With r²SCAN, we obtain for TaLiO2 (P63/mmc, no. 194) a Wulff-averaged surface energy of 1.63 J m-2, a dominant facet family's share of the equilibrium crystal shape (ECS) area of 40 %, an equilibrium crystal shape (ECS) flatness of 1.51, an elongation of the equilibrium morphology of 1, a degree of sphericity of the equilibrium crystal habit of 0.87 and a formation energy E_f of 5 nm NPs of -2.459 eV per atom.

With HSE06, we obtain for Ba3PdV4(PO4)8 (P1) (remark: the magnetic order is undecided) a magnetic moment per atom of 0.08 μB per atom.

With r²SCAN, we obtain for AlTi9N12 (C2/m) a shear modulus μ of 177 GPa and a Young's modulus E of 428 GPa.

With HSE06 with spin-orbit coupling, we obtain for Al2SbAs (P-4m2) a theoretical electronic band gap of 1.49 eV.

Calculations on Hg14Ag8GdLiB8Se32 (P-4, no. 81) with HSE06 yield a theoretical electronic band gap of 0.84 eV.

With r²SCAN, we obtain for full-Heusler TiFe2Si a heat of formation of -0.53 eV per atom.

With RPBE, we obtain for Bi2AgTe4 (P-3m1, no. 164) (remark: on (0001)) a double-layer capacitance (RPBE) of 10.2 μF/cm² and a zero-charge potential calculated with the RPBE functional of 0.08 V.

With r²SCAN+rVV10, we obtain for the (010) surface of Rb2Cd2BrCl5 (Pmc21) an E_surf of 0.32 J m-2.

With HSE06, we obtain for Cs2CdZn5O7 (Pmn21) a theoretical minimum vertical gap between the valence and conduction bands of 2.34 eV and a theoretical band-gap energy (incl. SOC) of 2.33 eV.

With r²SCAN+rVV10, we obtain for Mo2Ta7TlN10 (P-6m2, no. 187) a magnetic moment per atom of 0.00 μB per atom.

Measurements on WLu2O6 (P2/c) find a volume of 11.96 Å³/atom (300 K, diffraction). Calculations on WLu2O6 (P2/c, no. 13) (no spin) with HSE06 yield a volume of 12.0 A^3/atom.

With r²SCAN, we obtain for Hg2Ti2N (P-3m1, no. 164) a bulk elastic modulus of 127 GPa.

Calculations on CdLaPSe (P-3m1, no. 164) with r²SCAN+rVV10 yield a volume of 27.7 A^3/atom.

With r²SCAN+rVV10, we obtain for WTa3Se8 (Cm, no. 8) a volume of 21.8 A^3/atom.

With r²SCAN+U+rVV10, we obtain for NiSe2O7 (C2/c, no. 15) a theoretical electronic band gap of 3.21 eV.

Calculations on ScCl2 (P63/mmc, no. 194) with r²SCAN+D4 (remark: the magnetic order is undecided) yield a magnetic moment per atom of 0.00 μB per atom.

Calculations on Ca3Nb4O12Cl2 (C2/c) with r²SCAN yield a magnetic moment per atom of 0.00 μB per atom.

Calculations on the (0001) surface of Hf6Cd4Tl2N3 (P3m1) with r²SCAN yield an E_surf of 0.38 J m-2.

Calculations on a Sc6SiSe5(10-1) slab (C2/m, no. 12) with r²SCAN yield an electron work function of 3.12 eV.

Calculations on a GeS2(112) slab (I-42d, no. 122) with r²SCAN (remark: may be polar) yield an E_surf of 0.28 J m-2.

Calculations on V2Tl2NaKO7 (P3, no. 143) with r²SCAN yield a calculated density of 5.26 g/cm3 and an E_coh per atom of 4.86 eV per atom.

Calculations on Ti13C12Bi (P3m1, no. 156) with r²SCAN yield a volume of 11.0 A^3/atom.

Calculations on Sn3Pb2AuPt4Zr3Sc2Li (I-4m2, no. 119) with r²SCAN+rVV10 yield a magnetic moment per atom of 0.00 μB per atom.

Calculations on Al2MgCaLi2N4 (P-1, no. 2) with r²SCAN yield an electronic dielectric permittivity εel (r2SCAN meta-GGA) of 4.65.